DFT results

| Crystal | Symmetry | System | Method | Result | experimental value |
|---|---|---|---|---|---|
| CsPt2P2 | C2/m | - | r2SCAN | theoretical density 7.86 g cm⁻³; atomisation energy per atom 4.42 eV per atom; D(E_F) 0.281 per eV per atom | - |
| ZrO2: monoclinic ZrO2 with 2 Cl and 1 F added, and 2 O removed, in charge state +1, structure 07a1d5 | - | - | Our DFT code (PBEsol) | total energy change from the initial state -2.05 eV | - |
| USiS | No. 129 | - | PET-OMat, on slabs that it relaxed and DFT didn't | average surface energy of the equilibrium crystal shape from slabs relaxed only with a machine-learning potential 0.52 J/m^2; area fraction of the dominant facet family in the Wulff shape (slabs relaxed by MLIP only) 64 %; flatness of the Wulff construction from ML-relaxed slabs without DFT relaxation 3.89; Wulff shape elongation (slabs relaxed with an MLIP only) 1; Wulff particle sphericity Ψ (slabs relaxed by MLFF only) 0.70 | - |
| CuPdO2 | Pmmm | - | r2SCAN | volume per atom 11.7 Å^3/atom | - |
| K2H2TeO5 | P-1 | - | r2SCAN | theoretical density 3.16 g cm⁻³; signed distance to the hull of all other phases (positive above) 1 meV/atom; atomisation energy per atom 3.70 eV per atom | - |
| Zn-doped GaSb (10^19 cm⁻³) grown at 700 °C with an anion share of 0.5 | - | - | VASP (PBEsol) | log₁₀(p/cm⁻³) 19.58; log₁₀(compensating charge density/cm⁻³) 15.01; supersaturation Δμ -0.748 eV | - |
| Rh₃Te₂(110) | No. 63 | - | r2SCAN | electron work function 4.67 eV | - |
| chalcopyrite ZnSiAs2 | I-42d | - | HSE06 | calculated E_g 1.78 eV | band gap = 1.74 eV (experimental pseudodirect gap quoted from Landolt-Börnstein) |
| demicheleite-(Cl) (BiSCl) | - | (101) surface | r²SCAN+rVV10 | IP 6.42 eV | - |
| 20 nm of silicon doped with phosphorus to 1×10²¹ cm⁻³ over a background boron concentration of 1×10¹⁸ cm⁻³ following a 0.0031 s anneal at 1250 °C | - | - | r²SCAN solubility by mass action in a pair-diffusion simulation | activated dopant concentration at the surface 33.8 10¹⁹ cm⁻³ | - |
| Rb₂HgO₂ | No. 139 | - | r2SCAN | net magnetic moment μ 0.00 μB per atom | - |
| LuRhCu4 | F-43m | - | r2SCAN | formation energy per atom -0.29 eV per atom | - |